First-principles data

When rhombohedral Sr-Pt-Zn-Ga compound SrPtZnGa in R3m is calculated with PBEsol, the E_form is -0.61 eV per atom.
When Sn7Si3 in R3m is calculated with r2SCAN, the computed bandgap is 0.00 eV.
When δ-MoN in P63mc (-3% uniaxial strain along [0001]) is calculated with r2SCAN, the unit-cell edge length a is 5.797 Å, the c-axis lattice parameter is 5.473 Å, the theoretical density is 9.171 g/cc, the average nearest-neighbor distance is 2.129 Å, the shortest Mo–X distance (X in the first shell) is 2.118 Å and the longest center-to-vertex distance in the Mo coordination polyhedron is 2.202 Å. Experiment gives unstrained MoN (hexagonal, P63mc) a = 5.725, c = 5.608 Å (superstructure cell with doubled axes). Experiment gives unstrained MoN (phase not stated) a density of 9180 kg/m³, or 9.18 g/cm³.
We ran r2SCAN on a 2D sheet of tin oxide (SnO) and found that its ionization energy is 5.68 eV.
We ran PBE on monoclinic scandium indium nitride (Sc3InN4) in C2/m (-1% biaxial strain in the (001) plane) and found that its conduction-band effective mass is 0.46 m_0.
We ran PET-OMat-S (machine-learned potential) on CaY2CrO6 in R-3 (-1% biaxial strain in the (0001) plane) and found that its E_strained − E_unstrained is 2.683 meV atom⁻¹ and its ⟨σ∥⟩ (tension positive) is -3.254 GPa.
When rhombohedral InB2P3 in R3 (+1% biaxial strain in the (11-20) plane) is calculated with PBE, the atomic volume is 16.4 Å3/atom.
When monoclinic hafnium titanium carbide (Hf2TiC3) in P2/m (-3.6% biaxial strain in the (001) plane) is calculated with PBEsol (remark: doubtful), the E_strained − E_unstrained is 54.58 meV atom⁻¹.
When GeSiN2O in Cc is calculated with PBE, the unit-cell edge length a is 9.238 Å, the unit-cell edge length b is 5.701 Å, the c-axis lattice parameter is 5.044 Å, the theoretical density is 3.619 g/cc, the average nearest-neighbor distance is 1.716 Å and the angle β between the conventional lattice vectors a and c is 90.75 deg.
When orthorhombic tungsten titanium vanadium selenide (WTi2VSe8) in Cmm2 is calculated with PBEsol, the density of states N(E) averaged over approximately EF ± 0.4 eV is 0.638 states/eV per atom, the DOS spin polarization near EF is 10.13 % and the largest on-site spin moment is 0.669 μB.
When orthorhombic Pt-Sn compound PtSn4 in Ccce is calculated with LDA, the density of states N(E) averaged over approximately EF ± 0.2 eV is 0.310 states/eV per atom.
We ran PBE on SrNi2As2 in I4/mmm (+2.4% biaxial strain in the (001) plane) and found that its density of states N(E) averaged over approximately EF ± 0.2 eV is 0.558 states/eV per atom, its E_strained − E_unstrained is 5.512 meV atom⁻¹ and its ⟨σ∥⟩ (tension positive) is 2.529 GPa.
We ran PBEsol on a 2D sheet of Hf2S3Se and found that its average nearest-neighbor distance is 2.544 Å, its vertical distance between the top and bottom atoms is 3.053 Å, its unit-cell edge length a is 3.622 Å, its unit-cell edge length b is 6.263 Å and its average distance from the Hf site to its 6 nearest neighbors is 2.559 Å.
When a 2D sheet of tin telluride (SnTe) (+1.5% uniaxial strain in its plane, at right angles to a shortest lattice vector) is calculated with PBEsol, the E_strained − E_unstrained is 1.174 meV atom⁻¹ and the σ2D (uniaxial, tensile positive) is 0.503 N/m.
When a 2D sheet of InSbSeTe2 is calculated with LDA (remark: doubtful), the ionization energy is 4.87 eV.
When MgZn4O5 in R3m is calculated with PBE, the computed bandgap is 0.96 eV. Experiment gives Mg0.2Zn0.8O (wurtzite, P63mc) a band gap of 3.58 eV (film, 300 K, UV-Vis transmittance and reflectance).
When Ge2CO2 in I-4m2 is calculated with MACE-MPA-0+D3(BJ) (machine-learned potential), the C44 is 50.91 GPa and the Poisson's ratio from the Hill-averaged bulk and shear moduli is 0.254.
When orthorhombic ZnSiN2 (-1% uniaxial strain along [001]) is calculated with PET-MAD-S 1.6 (machine-learned potential), the atomic volume is 10.2 Å3/atom.
When cubic ZnSO4 in F-43m (at 3 GPa) is calculated with GLLB-SC, the computed minimum direct energy gap is 8.534 eV.
When Ba2ZrPbO6 in Fm-3m (-3% biaxial strain in the (001) plane, other dimensions held) is calculated with HSE06@PBE, the computed minimum direct energy gap is 4.405 eV.
We ran rev-vdW-DF2 on orthorhombic tungsten oxide (W2O5) in Cmmm (+1% biaxial strain in the (001) plane) and found that its longest center-to-vertex distance in the O coordination polyhedron is 2.192 Å and its strain along the (001) plane normal is -0.065 %.
When orthorhombic Pt-Ni-Cu-Al compound PtNiCu2Al4 in Pmm2 is calculated with BLYP (remark: doubtful: it includes the strain energy of another functional's geometry), the E_form is -0.48 eV per atom.
We ran MACE-MPA-0 (machine-learned potential) on tetragonal strontium lead hafnium oxide (Sr2PbHf3O9) in P4/mmm (+3.6% shear strain between [100] and [001]) and found that its E_strained − E_unstrained is 4.486 meV atom⁻¹ and its τ is 2.808 GPa.
When FeAl in Pm-3m (+0.8% biaxial strain in the (001) plane) is calculated with PBEsol, the net magnetization is 0.36 μB/atom.